First-principles data

r2SCAN+U+rVV10 gives C3H9Cl3MnN2O2 (Pca21) a volume of 11.9 A^3/atom. In the lab, it shows a volume of 12.39 Å³/atom (293 K, diffraction). r²SCAN predicts that La3Si7Sr2 (P-62m) has a volume of 25.0 A^3/atom.